Computed values

tetragonal K<sub>3</sub>PdC<sub>2</sub>F in No. 123; r²SCAN+rVV10 with independent particles and HSE06's gap; high-frequency dielectric constant ε<sub>∞</sub> in the independent-particle approximation: 4.65; polarization anisotropy of the absorption onset: 0.95 eV; theoretical maximum solar cell efficiency for a film 500 nm thick: 17.9 %
rhombohedral barium hexafluoropalladate(IV) (BaPdF<sub>6</sub>) in No. 148; r2SCAN meta-GGA; magnetic moment: 0.00 μ_B/atom
tetragonal LiAgTe in No. 129; PBEsol, quasi-harmonic to first order; direction-averaged linear CTE at 300 K from PBEsol: 33.9 ppm/K; average Grüneisen parameter at 300 K (PBEsol): 1.98; thermal pressure coefficient αK_T at 300 K (PBEsol): 3.71 MPa/K
trigonal Li<sub>4</sub>TaB<sub>4</sub> in No. 164; phonons alone in r²SCAN, at 300 K; electron mean free path λ at 300 K (r2SCAN): 13.9 nm
KSeCN in P-1; r²SCAN+rVV10; lowest optical phonon frequency ω<sub>opt</sub>(Γ): 46 1/cm; highest zone-centre vibrational frequency including the LO shift: 2138 1/cm
Ag3I2Cl in Imm2; HSE06 hybrid DFT; computed band gap: 2.47 eV
CaTiO3 in P4/mbm; HSE06 hybrid DFT; computed band gap: 3.45 eV [experimental value: CaTiO3 (Pnma): band gap 3.5 eV (approximate value)]
monoclinic rhenium ditelluride (ReTe<sub>2</sub>) in No. 14; r²SCAN+rVV10; computed E<sub>g</sub> (direct): 0.88 eV
tetragonal ScGaAl<sub>2</sub> in No. 123; r2SCAN meta-GGA; magnetic moment: 0.00 μ_B/atom
tetragonal KYNi<sub>3</sub>As<sub>3</sub>O in No. 123; r2SCAN meta-GGA; V/N: 18.0 A^3/atom
monoclinic NaAsS<sub>2</sub> in No. 15; r2SCAN meta-GGA; enthalpy of formation: -0.70 eV atom⁻¹
Tl3(HPO3)(OH) in R3; r²SCAN+rVV10; magnetic moment: 0.00 μ_B/atom
chalcopyrite silver indium ditelluride; HSE06 hybrid DFT; enthalpy of formation: -0.42 eV atom⁻¹ [experimental value: formation enthalpy -115 kJ/mol (at 298 K, by electromotive force measurements)]
CsInF3 in Fm-3m; r²SCAN+rVV10; computed band gap: 3.18 eV
trigonal calcium magnesium nitride (CaMg<sub>2</sub>N<sub>2</sub>) in No. 164; r²SCAN, averaged at 300 K; average hole effective mass: 1.21 mₑ
Al3BC in P63/mmc; r²SCAN+rVV10; hole effective mass in the heaviest direction: 3.76 mₑ; energy separation to the next band at the valence band maximum: 0.00 eV; minimum interband spacing to the next-higher band over near-edge electron states: 0.28 eV; smallest energy separation to the next band among states near the valence band maximum: 0.00 eV; limited conduction-band density-of-states mass: 0.66 mₑ
monoclinic PdP<sub>8</sub> in No. 12; r²SCAN+rVV10; magnetic moment: 0.00 μ_B/atom
monoclinic RePdP<sub>6</sub> in No. 12; r2SCAN meta-GGA; enthalpy of formation: -0.30 eV atom⁻¹
celestine (strontium sulphate) in No. 62; r2SCAN meta-GGA; enthalpy of formation: -2.42 eV atom⁻¹ [experimental value: formation enthalpy -1450 kJ/mol (at 298 K)]
orthorhombic Nb<sub>3</sub>HTe<sub>2</sub> in No. 44; r²SCAN+rVV10; enthalpy of formation: -0.33 eV atom⁻¹
L12 yttrium trialuminide, element: Al; PBEsol, harmonic; lowest Γ-point optical phonon frequency (PBEsol, negative if imaginary): 184 1/cm; GGA-PBEsol frequency of the top Gamma-point phonon excluding the LO shift: 299 1/cm; lowest phonon frequency at cell-doubling q-points (PBEsol, negative if imaginary): 108 1/cm; most negative imaginary-mode wavenumber calculated with the PBEsol functional (0 if none): 0 1/cm; maximum lattice vibrational frequency at the PBEsol level: 307 1/cm; centroid of the PBEsol phonon density of states: 213 1/cm
tetragonal ScNbCo<sub>2</sub>Bi<sub>2</sub> in No. 122; r²SCAN+rVV10; hole effective mass in the heaviest direction: 3.80 mₑ; energy separation to the next band at the valence band maximum: 0.00 eV; minimum interband spacing to the next-higher band over near-edge electron states: 0.00 eV; smallest energy separation to the next band among states near the valence band maximum: 0.00 eV; average effective mass of the heavier carrier: 1.89 mₑ; contrast between electron and hole directions: 1.9
Tl4SeCl2 in I-42d; HSE06 hybrid DFT; computed band gap: 1.61 eV
tetragonal zircon BiVO4 in I41/amd; the Bethe-Salpeter equation (on r²SCAN's bands); Bethe-Salpeter binding energy E<sub>b</sub> of the first singlet exciton: 0.425 eV; splitting between the lowest singlet and the lowest bright exciton: 0.000 meV; total oscillator strength density of the lowest-lying bright exciton: 2.34 per nm³; exciton singlet–triplet splitting: 91.4 meV
tetragonal SnBrF<sub>3</sub> in No. 129; rev-vdW-DF2; V/N: 19.9 A^3/atom
cubic Nb<sub>6</sub>PdHg in No. 200, wavelength: 633, thickness: 10; r²SCAN, for the best-conducting or the mean polarisation; lowest plasmon energy for the electric field along the most conductive direction or averaged over directions: 20.44 eV
tetragonal CaZnGeH in No. 129; r2SCAN meta-GGA; electrical resistivity due to phonon scattering at 300 K in the direction of highest conductivity, calculated with r²SCAN: 18.12 μΩ·cm
hexagonal Y<sub>4</sub>NiCu<sub>3</sub>Si<sub>4</sub> in No. 187; r2SCAN meta-GGA; B: 104 GPa; shear modulus: 61 GPa; Young's modulus: 153 GPa
chalcopyrite copper gallium ditelluride in No. 122; an independent-particle absorption spectrum (r²SCAN+rVV10, shifted to HSE06's gap); optical anisotropy Δn (589 nm): 0.023; n at 589 nm: 4.07; computed absorption onset offset E<sub>onset</sub> − E<sub>g</sub>: 0.07 eV [experimental value: refractive index 2.83 (at 2480 nm)]
CaPdH in Pmma; r2SCAN meta-GGA; mass density: 5.39 g/cm^3; cohesive energy: 3.45 eV atom⁻¹; density of states at the Fermi level: 0.248 per eV per atom
monoclinic RbSbSe<sub>2</sub> in No. 15; r²SCAN, of the electrons alone; optical anisotropy Δn: 0.923; n: 2.365
hexagonal YHSe in No. 187; a calculation of masses (PBEsol's bands fitted to HSE06's, without spin-orbit coupling); assured m*<sub>DOS</sub>,e (HSE06): 0.28 mₑ